First-principles data

Crystal	Space group	Case	Functional	Remark	Result	experiment
w-ZnO with 12.5% La and 6.25% compensating vacancies on the cation sublattice	-	cell and ions relaxed to zero stress, single Zn39La6O48 SQS cell	DFT-r2SCAN	not checked against measurements	cell length a 3.300 Å; cell length c 5.283 Å	-
Al–Sc co-doped polar o-phase HfO2 (Pca2_1) with Al on 6.25% and Sc on 6.25% of cation sites, compensated by vacancies on 3.12% of O sites	-	cell and ions relaxed to zero stress, single Hf28Al2Sc2O62 SQS cell	DFT-PBEsol	not checked against measurements	cell length a 5.184 Å; cell parameter b 5.019 Å; cell length c 5.039 Å	-
Pca2₁ HfO2 with 6.25% Ti on the cation sites	-	(111) growth plane, -3% biaxial strain, disorder represented by a single quasi-random Hf30Ti2O64 supercell	DFT-r2SCAN	not checked against measurements	cell length a 5.167 Å; cell parameter b 4.958 Å; cell length c 4.996 Å	-
rutile TiO2 with 2 Lu for Ti and 1 O vacancy in 8 formula units	-	lowest arrangement found, stress-free, space group Imm2, the ideal rutile cell's axes a ≤ b	DFT-PBEsol	not checked against measurements	a-axis length 4.705 Å; unit-cell edge length b 4.705 Å; unit-cell dimension c 3.096 Å; formula unit volume V_fu 34.14 Å3; largest absolute difference between a cell angle and 90° 5.1 deg	-
wurtzite ZnO co-doped with Na (16.7% of cation sites) and Al (16.7% of cation sites)	-	cell and ions relaxed to zero stress, single Zn32Na8Al8O48 SQS cell	DFT-HSE06	not checked against measurements	cell length a 3.277 Å; cell length c 5.211 Å	-
periodic (001) heterostructure of rutile-structured TiO2 and ZrO2	-	7 and 1 cation planes in turn, stress-free, space group Pmna, the ideal rutile cell's axes a ≤ b	DFT (LDA)	not checked against measurements; one mode may be slightly unstable	a-axis length 4.588 Å; unit-cell edge length b 4.588 Å; unit-cell dimension c 2.961 Å; formula unit volume V_fu 31.16 Å3; largest absolute difference between a cell angle and 90° 0.5 deg	-
wurtzite-type Al0.75Sc0.25N with boron substituted on 4.17% of the cation sites	-	cell and ions relaxed to zero stress, single Al34Sc12B2N48 SQS cell	DFT-r2SCAN	not checked against measurements	cell length a 3.203 Å; cell length c 4.973 Å	-
wurtzite-type GaN with yttrium substituted on 41.7% of the cation sites	-	cell and ions relaxed to zero stress, single Ga28Y20N48 SQS cell	DFT-r2SCAN	not checked against measurements	cell length a 3.466 Å; cell length c 5.341 Å	-
wurtzite GaN co-doped with Sr (4.17% of cation sites) and Hf (4.17% of cation sites)	-	cell and ions relaxed to zero stress, single Ga44Sr2Hf2N48 SQS cell	DFT (LDA)	not checked against measurements	cell length a 3.201 Å; cell length c 5.179 Å	-
rock salt AlN	-	under no external stress	DFT (LDA)	-	cell length a 4.011 Å	-
AgO	P42/mmc, No. 131	-	RPBE	-	cell length a 3.349 Å; cell length c 5.613 Å	-
Pca2₁ ZrO2 with 3.12% C on the cation sites	-	cell and ions relaxed to zero stress, single Zr31CO64 SQS cell	DFT (LDA)	not checked against measurements	cell length a 5.210 Å; cell parameter b 5.021 Å; cell length c 5.034 Å	-
superlattice of alternating (001) layers of anatase TiO2 and ZrO2	-	alternating 2 and 2 cation layers, stress-free, space group P21/m, axes of the ideal anatase cell with a ≤ b	r2SCAN+rVV10	not checked against measurements	a-axis length 3.844 Å; unit-cell edge length b 3.916 Å; unit-cell dimension c 10.136 Å; formula unit volume V_fu 38.08 Å3; largest absolute difference between a cell angle and 90° 3.4 deg	-
Y-doped layered hexagonal Al0.75Sc0.25N (8.33% of cation sites, layers held flat)	-	epitaxially strained to the (0001) plane of the wurtzite phase at +2% biaxial strain, single Al32Sc12Y4N48 SQS	DFT (LDA)	not checked against measurements	cell length a 3.331 Å; cell length c 4.400 Å	-
Lu8Te	P-62m, No. 189	-	DFT-r2SCAN	-	cell length a 8.951 Å; cell length c 3.687 Å	a = 9, c = 3.687 Å (diffraction)
sphalerite-structure AlN:(Zn,Si) with 25 at.% Zn and 25 at.% Si relative to all cations	-	cell and ions relaxed to zero stress, single Al24Zn12Si12N48 SQS cell	r2SCAN+rVV10	not checked against measurements	cell length a 4.361 Å	-